Calculated properties

B2 TiOs (space group Pm-3m) by PBEsol → volume 14.3 Å³/atom; vs experimental value: volume = 14.47 Å³/atom (diffraction)
InGa<sub>3</sub>B<sub>2</sub>P<sub>6</sub> (space group C2) by PBEsol → volume 17.5 Å³/atom
MgZn<sub>3</sub>S<sub>3</sub>Se (010) (space group Cm), 9.7-Å-thick slab by PET-MAD-S 1.6 (machine-learned potential) → surface energy 0.48 J/m2
WCrO4 (space group P-421m) by PBEsol → largest spin moment on one atom 1.592 μB
Rh, (110) slab, thickness of about 13 Å, with substitution of the outermost Rh by Ru by PBE → work function 4.50 eV
Zn<sub>2</sub>Sn<sub>2</sub>GeO<sub>8</sub> (100) (space group C2/m), 5.2-Å-thick slab by PBEsol → electron affinity 4.91 eV
Sr<sub>2</sub>LaIn (space group Fm-3m) by PET-MAD-S 1.6 (machine-learned potential) → elastic constant C11 5.90 GPa, elastic constant C12 20.11 GPa, elastic constant C44 12.49 GPa, highest zone-centre vibration of the computed cell 108.8 cm⁻¹
PtNiGe<sub>2</sub> (010) (space group Pmc2<sub>1</sub>), 11.9-Å-thick slab by PBE (remark: doubtful: it includes the strain energy of another functional's geometry) → surface energy 1.56 J/m2
AlFeCoNi (space group I4/mmm) by PBE (remark: doubtful: it includes the strain energy of another functional's geometry) → formation energy -0.31 eV/atom
B27-TiB, Hf substituting for Ti, 1/16 substitution by LDA → density of states within about 0.4 eV of the Fermi level 0.547 states/eV per atom
BaSrZrTiO<sub>6</sub> (space group F-43m) by r2SCAN → mean electron effective mass 0.63 m_e
CsKSe (space group F-43m), (110) surface, 14.2 Å film by PBEsol → surface energy 0.19 J/m2
ordered In<sub>0.5</sub>Ga<sub>0.5</sub>Se (space group R3m), two-dimensional crystal, 1 layer thick by HSE06@PBE → theoretical band gap 2.35 eV
Sc2SnO5, (001) film, about 10 Å thick (on the ordered crystal's own axes) by HSE06 → theoretical smallest direct gap 4.997 eV
HfTiGe2 (space group Amm2), Zr substituting for Hf, 25% Zr by PBEsol → lattice constant a 7.503 Å, lattice constant b 3.802 Å, lattice constant c 4.765 Å, mean distance from the doped site to its 12 nearest neighbours 2.962 Å, change in volume per atom 0.112 %
tetragonal CaMgHf2P4 (space group #123), neutral Ca-on-Hf antisite (Ca_Hf), 64-atom cell by r²SCAN+D3(BJ) → density of states within about 0.4 eV of the Fermi level 0.251 states/eV per atom